Simulation summary

2H-tungsten disulfide, sheet, 3 layers | vdW-DF2 | electron affinity χ: 4.6 eV; vs experimental value: WS2 (R3m): electron affinity 3.62 eV (film, 1 layer, inverse photoemission with UPS)
fluorite-type strontium chloride(111), 4.0 Å film | HSE06@PBE | electron affinity χ: 1.9 eV
BiSb3Te6 (Pm), sheet, 2 layers | RPBE+D3 | electron affinity χ: 4.2 eV
orthorhombic magnesium silicon nitride(100) (Pna2_1), 13.3 Å film | r2SCAN | electron affinity χ: 2.3 eV
ordered In0.5Al0.5Sb(11-20) (P3m1), 6.8 Å film | LDA | electron affinity χ: 4.6 eV
VF4 (P21/c), sheet, 2 layers | r²SCAN+D3(BJ) | electron affinity χ: 7.1 eV
SnGeSb4Se8, sheet | HSE06 | electron affinity χ: 4.7 eV
GeSiO4 (C2), (100) surface, 4.2 Å film | HSE06@PBE | electron affinity χ: 3.5 eV
zinc-blende ZnTe(110), 8.7 Å film | HSE06 | electron affinity χ: 3.2 eV; vs experimental value: ZnTe (F-43m): electron affinity 3.5 eV (300 K)
β-gallium oxide(100), 12.1 Å film | PBE | electron affinity χ: 5.0 eV; vs experimental value: electron affinity 4 eV (single crystal, (100) face, photoemission spectroscopy)
Ga2AlAs3 (Cm), (010) surface, 18.1 Å film | HSE06@PBE | electron affinity χ: 3.9 eV
wurtzite MgTe (P63mc), (10-10) surface, 7.9 Å film | r²SCAN+D4 | electron affinity χ: 3.0 eV
monoclinic Li2ZrO3 (C2/c), (010) surface, 13.6 Å film | HSE06@PBE | electron affinity χ: 1.8 eV
GaIn2Sb3(010) (Imm2), 20.3 Å film | LDA | electron affinity χ: 4.5 eV
H2CdO2, sheet | TPSS | electron affinity χ: 1.9 eV
alpha-tin(001), 5.0 Å film, hydrogen-capped | PBE | electron affinity χ: 3.9 eV